DFT results

InGaSbAs in P3m1, (11-20) surface, 6.6 Å film
functional: DFT (PBEsol)
ionization energy: 5.07 eV

In5As3Sb2 in Cm
functional: PBEsol+D3(BJ)
theoretical band gap: 0.00 eV
measured: InAs0.6Sb0.4 (random alloy without CuPt ordering, F-43m): band gap = 0.12 eV (film, 13 K, photoluminescence)

CuTlSn2P4 in C2
functional: DFT (PBEsol)
lattice constant a: 8.104 Å
lattice constant b: 11.43 Å
lattice constant c: 5.730 Å
density: 5.568 g/cm³
mean distance to the nearest neighbour: 2.378 Å
mean distance from Cu to its 4 nearest neighbours: 2.271 Å

cotunnite-type barium hydride, (100) facet, 6.6 Å slab
functional: DFT (r2SCAN)
distance between the film's outermost nuclei: 5.590 Å
shortest distance between two atoms: 2.550 Å

gallium phosphide in R-3m, P_Ga^0, supercell size: 28 atoms
functional: HSE06@PBE
theoretical widest gap near the Fermi level: 0.768 eV
theoretical gap between filled and empty levels: 0.366 eV
measured: undoped GaP (phase not stated): band gap = 2.25 eV (300 K, thermal band gap)

gadolinium nitride, (001)-oriented film, approx. thickness 12 Å, Y instead of the outermost Gd
functional: DFT (LDA)
net magnetic moment: 2.10 μB/atom

cadmium diphosphide in I4122
functional: PET-OMAD-S (machine-learned potential)
highest zone-centre vibration of the computed cell: 447.1 cm⁻¹

lithium gallate in P41212
functional: MACE-MPA-0 (machine-learned potential)
formation energy: -2.15 eV/atom

CaHfIrZn in F-43m, (110) surface, 7.0 Å film
functional: DFT (PBE)
work function: 2.87 eV

CaPtGa in Pnma, (010) facet, 6.6 Å slab
functional: DFT (r2SCAN)
remark: doubtful
density of states within about 0.2 eV of the Fermi level: 0.462 states/eV per atom

Zn2SeTe in P3m1
functional: Stillinger-Weber (force field)
bulk modulus: 78 GPa

Hf4CN3 in Pm-3m
functional: MS2
remark: doubtful
energy of mixing from HfC and HfN in the Fm-3m structure: -45.33 meV/atom

MnFeNi2Pt4 in I4/mmm
functional: DFT (LDA)
remark: doubtful: it includes the strain energy of another functional's geometry
formation energy: -0.16 eV/atom

Sc2Ge2SeS4 in P3m1
functional: PET-OMat-S (machine-learned potential)
remark: doubtful: it includes the strain energy of another functional's geometry
formation energy: -1.06 eV/atom

V2CSi in R-3m, (11-20) facet, 5.7 Å slab
functional: DFT (r2SCAN)
density of states within about 0.2 eV of the Fermi level: 0.748 states/eV per atom

CdZnSSe in P3m1, (11-20) facet, 4.1 Å slab
functional: HSE06@PBE
ionization energy: 6.83 eV

ilmenite-type MgGeO3 in R-3
functional: DFT (r2SCAN)
volume: 9.7 Å³/atom
measured: volume = 9.67 Å³/atom (diffraction)

ZrSSe, freestanding sheet
functional: DFT (r2SCAN)
electron affinity: 5.27 eV

3C-SiC in F-43m, (110) surface, 9.3 Å film, hydrogen-capped
functional: PBE0@PBE
ionization energy: 6.05 eV

BaSrTi2O6 in Fm-3m
functional: r²SCAN+rVV10
remark: doubtful: it includes the strain energy of another functional's geometry
formation energy: -3.50 eV/atom

C40 niobium disilicide in P6222, (0001) facet, 8.8 Å slab
functional: RPBE
remark: doubtful: it includes the strain energy of another functional's geometry
surface energy: 2.08 J/m2

Ga2AlSb3 in I-4m2, (100) surface, 4.4 Å film
functional: DFT (PBE)
theoretical band gap: 1.02 eV

Ga2Al3P2As3 in Imm2
functional: DFT (r2SCAN)
remark: doubtful
mean electron effective mass: 0.38 m_e

AgAl6 in R-3, (11-20) surface, 11.3 Å film
functional: DFT (PBEsol)
mean distance to the nearest neighbour: 2.765 Å
distance between the film's outermost nuclei: 10.53 Å
shortest distance between two atoms: 2.731 Å

MgZnO2 in Cmmm, Al_Zn, doped at 1 in 8, biaxially strained by +1.6% in the (001) plane (tetragonal {001})
functional: DFT (r2SCAN)
theoretical widest gap near the Fermi level: 2.370 eV
theoretical gap between filled and empty levels: 0.000 eV
measured: MgZnO2 (alloy, P63mc): band gap = 4.5 eV (film)

SbVTe4 in Pmn21
functional: PET-OMAD-S (machine-learned potential)
volume: 26.9 Å³/atom

HfZr3O8 in Amm2, Lu_Zr (site 2 of 2), 1 of 6 replaced
functional: RPBE
net spin moment of the cell: 0.957 μB
largest spin moment on one atom: 0.051 μB

MoSeTe in Cm, freestanding sheet, layer count 1
functional: PBE+D3(BJ)
mean distance to the nearest neighbour: 2.600 Å
height between the outermost atoms: 3.499 Å
lattice constant a: 3.393 Å

rock-salt rubidium bromide in Fm-3m, (110) facet, 7.4 Å slab
functional: DFT (r2SCAN)
surface energy: 0.23 J/m2

PdCuSiGe3 in R3m
functional: PET-OMat-S (machine-learned potential)
volume: 17.4 Å³/atom

InAlS3 in R3c, (11-20) facet, 12.6 Å slab
functional: PBE+D3
remark: doubtful: it includes the strain energy of another functional's geometry
surface energy: 0.70 J/m2

zirconium nitride in P63/mmc, (10-10) facet, 8.2 Å slab
functional: PET-OMat-S (machine-learned potential)
surface energy: 1.52 J/m2